Calculated properties

formula; space group; case; functional; remark; result; experiment
caesium silver antimony chloride double perovskite; Fm3̄m; +1.8% shear, axes [110] and [001]; PBEsol; -; "average nearest-neighbor distance 2.854 Å; d_min(Sb–first shell) 2.639 Å; longest Sb bond length in the first coordination shell 2.639 Å"; -
ScGaAl₄N₆; Cm; -; PBEsol; -; "ρ 3.807 g/cc; average nearest-neighbor distance 1.908 Å; unit-cell edge length a 5.536 Å; unit cell dimension b 9.601 Å; c 5.033 Å; angle β between the conventional lattice vectors a and c 90.09 degrees"; -
Al8P7N; R3m; -; r2SCAN; -; directional harmonic mean hole mass ⟨1/m_h*⟩⁻¹ 0.451 m₀; -
ordered In₀.₅Al₀.₅P₀.₂₅Sb₀.₇₅; P3m1; -; PET-OMAD-S (machine-learned potential); -; lowest Γ-point phonon frequency excluding acoustic modes (imaginary reported as negative) 33.17 cm-1; -
SnPbSeTe; R3m; -; LDA; -; average volume per atom 28.7 A^3/atom; -
NbSe2; -; sheet, +1% biaxial strain in its plane; PET-OMat-S (machine-learned potential); without LO-TO splitting; top zone-centre optical mode 273 cm-1; -
NbSiC₂; P3m1; -; PET-OMAD-S (machine-learned potential); -; "Hill shear modulus 66.18 GPa; polycrystalline Young's modulus (Hill) 178.5 GPa; second-order elastic constant C11 327.9 GPa; second-order elastic constant C12 109.3 GPa; second-order elastic constant C13 128.7 GPa; second-order elastic constant C33 390.9 GPa"; -
In₉Ga₃Se₆TeS₅; P31m; -2% isotropic strain within the (0001) plane; PET-OMAD-S+D3(BJ) (machine-learned potential); -; "strain energy 6.112 meV atom⁻¹; mean in-plane stress (negative in compression) -1.996 GPa"; -
tetragonal YOCl; P4/nmm; -; PBEsol; -; "Hill shear modulus 39.10 GPa; polycrystalline Young's modulus (Hill) 102.0 GPa; second-order elastic constant C11 170.3 GPa; second-order elastic constant C12 55.75 GPa; second-order elastic constant C13 65.69 GPa"; -
cesium cadmium tribromide; P6₃/mmc; uniaxial strain ∥ [0001]: +1%, transverse dimensions constant; PBE0; -; calculated energy band gap 4.66 eV; unstrained CsCdBr3 (P63/mmc): optical gap 4.1 eV (experimental value quoted from earlier work)
In₂GaSe₃; -; free-standing 2D crystal, uniaxially strained by +0.5% along a shortest lattice vector; HSE06@PBE; -; electron affinity (EA) 3.88 eV; -
carborundum; P6₃mc; -; GFN1-xTB (tight binding); -; m_e* 0.57 m₀; SiC (phase not stated): electron mass 0.6 m_e (mean value)